## MnCoP in Pnma, (100)-plane biaxial strain: -1%
DFT-PBEsol results
net moment: 1.0 μB/atom
lab value: unstrained MnCoP (Pnma): saturation moment per atom 1.01 μB (powder, magnetization)

## LiPbN in P4<sub>2</sub>/mmc, under 1.5 GPa pressure
r2SCAN+rVV10 results
density of states within about 0.2 eV of the Fermi level: 0.219 states/eV per atom

## Zn<sub>3</sub>S<sub>2</sub>Se in P3m1, P3m1 ordered phase, 17% dissimilar pairs
DFT-PBEsol results
energy of formation: -0.8 eV/atom

## TiMoCSi in R3m
LAK results
density of states within about 0.2 eV of the Fermi level: 0.713 states/eV per atom
mean Fermi velocity: 3.640 10⁵ m/s

## K<sub>2</sub>MnF<sub>4</sub> in I4/mmm, +1.5% strain applied along the [110] axis
PBEsol+U results
largest spin moment on one atom: 4.627 μB
lab value: unstrained K2MnF4 (K2NiF4 type, I4/mmm): ordered moment 4.54 μB (single crystal, for Mn, 4.2 K, neutron scattering)

## Ge<sub>2</sub>TiSnO<sub>6</sub> in R3m
DFT-PBE results
energy of formation: -1.7 eV/atom

## Ga<sub>2</sub>AlN<sub>3</sub> in C2/m
r2SCAN+SOC results
mean electron mass: 0.25 m_e

## AlN in P-6m2
HSE06@PBE results
calculated band gap: 1.2 eV
lab value: AlN (phase not stated): band gap 6.28 eV (5 K, direct, optical absorption)

## CoNiAl2 in P4/mmm, +2.4% biaxial strain in the (100) plane
PET-OMAD-S (machine-learned potential) results
lowest optical phonon at the zone centre (negative if imaginary): 166.1 cm⁻¹

## Sc<sub>3</sub>InN<sub>4</sub> in C2/m, C2/m ordered phase, 46% dissimilar pairs
DFT-PBEsol results
energy of formation: -1.5 eV/atom

## Ba<sub>2</sub>RuTaO<sub>6</sub> in Fm-3m
DFT-PBEsol results
density of states within about 0.2 eV of the Fermi level: 0.347 states/eV per atom
spin polarisation near the Fermi level: -78.41 %
largest spin moment on one atom: 0.577 μB

## In<sub>2</sub>GaAlSe<sub>6</sub> in P-6m2
PW91 results
remark: doubtful: it includes the strain energy of another functional's geometry
energy of formation: -0.5 eV/atom

## Y2Pt2BiSb in R3m
DFT-PBEsol results
volume: 24 Å³/atom

## HgZn3Se4 in P3m1
PET-OMAD-S (machine-learned potential) results
bulk modulus: 57 GPa

## WCo<sub>3</sub>PtPd<sub>3</sub> in P-4m2
DFT-PBEsol results
density of states within about 0.2 eV of the Fermi level: 0.860 states/eV per atom
spin polarisation near the Fermi level: -51.94 %
largest spin moment on one atom: 1.132 μB

## AgInPCl in P3m1, ε<sub>biax</sub> = +4.5% in the (10-10) plane, all other strains zero
PET-OMAD-S+D3(BJ) (machine-learned potential) results
energy relative to the unstrained cell: 33.90 meV/atom
mean in-plane stress, positive in tension: 4.371 GPa